Computed values

vdW-DF-cx run on ordered Cd0.5Zn0.5WO4 [P2, #3], (001) in-plane biaxial strain of -2% finished: average electron effective mass = 2.18 mₑ
GGA-PBE run on LaSbAl2O6 [R32, #155], constrained to the LaSbFe2O6 lattice finished: calculated minimum direct band gap = 1.734 eV
r²SCAN run on Sr2SnRuO6 [I4/m, #87] finished: maximum local spin moment = 1.499 Bohr magnetons
EAM (force field) run on AlCu [R-3m, #166], (10-10) in-plane biaxial strain of +0.8% finished: mean atomic volume = 13.1 Å³/atom; vs lab value: unstrained AlCu (C2/m): volume 14.03 Å³/atom (diffraction)
PBE+D3(BJ) run on Re2SSe3 [P-3m1] finished: E_form = -0.18 eV/atom
HSE run on Hg2ZnTe3 [C2], +1% uniaxial strain along [100], other dimensions held finished: calculated minimum direct band gap = 1.475 eV
r²SCAN run on 1T-chromium diselenide, (0001) in-plane biaxial strain of -1.5% finished: net magnetic moment μ = 0.76 μB per atom
GGA-PBEsol run on PbCdSeTe [R3m, #160] finished: calculated bandgap = 0.80 eV
PET-MAD-S 1.6 (machine-learned potential) run on Hf4ZrN5 [R-3m] (remark: without LO-TO splitting) finished: highest optical phonon frequency at Γ = 523 1/cm
PBEsol+D3(BJ) run on AgInOSe [Pmm2, #25], pressurized to 2 GPa finished: DOS near E_F (about ±0.2 eV) = 0.327 states/eV per atom
PBE+U run on vanadium tribromide, freestanding sheet, under an in-plane biaxial strain of +0.5% finished: maximum local spin moment = 2.134 Bohr magnetons
GGA-PBEsol run on NiP3 [Im-3] finished: calculated bandgap = 0.00 eV
LDA run on 3R-copper indium oxide finished: E_form = -1.35 eV/atom
GGA-PBEsol run on anti-Ruddlesden–Popper Ca4Bi2O, uniaxial strain ∥ [001]: -1.5% finished: calculated bandgap = 0.67 eV
GGA-PBE run on InAlNSb [R3m, #160], uniaxial strain ∥ [1-100]: -0.75% (remark: doubtful) finished: E(ε) − E(0) = 0.028 meV/atom
MACE-MPA-0 (machine-learned potential) run on Ba3ZrSn2O9 [P4/mmm, #123] finished: bulk elastic modulus = 137 GPa
MACE-MPA-0 (machine-learned potential) run on HfWO4 [C2/m, #12] (remark: doubtful: it relaxed to a cell whose proportions differ from the given one's by over 8%) finished: mean atomic volume = 14.0 Å³/atom
GGA-PBEsol run on ordered In0.5Ga0.5AlO3 [R3, #146], under biaxial strain of -3.6% in the (10-10) plane, other dimensions fixed finished: nearest-neighbor distance averaged over all atoms = 1.863 Å, shortest Ga nearest-neighbour distance = 1.877 Å, distance from gallium to the furthest atom in its first coordination sphere = 2.081 Å
PET-OMat-S+D3(BJ) (machine-learned potential) run on ZrPCl [P3m1, #156], (0001) in-plane biaxial strain of +1.6% finished: E(ε) − E(0) = 4.671 meV/atom, average in-plane stress (tensile positive) = 1.864 GPa
GGA-PBE run on CoC2N2S2, freestanding sheet, uniaxially strained in-plane by +3%, normal to a shortest lattice vector finished: a = 3.631 Å, cell length b = 10.57 Å, nearest-neighbor distance averaged over all atoms = 1.415 Å, vertical height h between the lowest and highest atoms = 2.865 Å, shortest N nearest-neighbour distance = 1.179 Å, distance from nitrogen to the furthest atom in its first coordination sphere = 1.179 Å
GGA-PBEsol run on Pb3Si [P3m1] (remark: doubtful) finished: lattice constant c = 7.861 Å
GGA-PBEsol run on ordered CuIn0.5Ga0.5O2 [P-3m1, #164] (remark: doubtful: the gap is so narrow that the bands may be inverted) finished: reciprocal of the direction-averaged inverse hole effective mass = 3.115 mₑ
PBE+D3(BJ) run on ordered TaS0.25Se1.75 [P3m1, #156] (remark: doubtful) finished: DOS near E_F (about ±0.4 eV) = 0.638 states/eV per atom
PET-OMat-S (machine-learned potential) run on MnCd3O4 [Pm-3m, #221] (remark: not the ground state) finished: mean atomic volume = 13.2 Å³/atom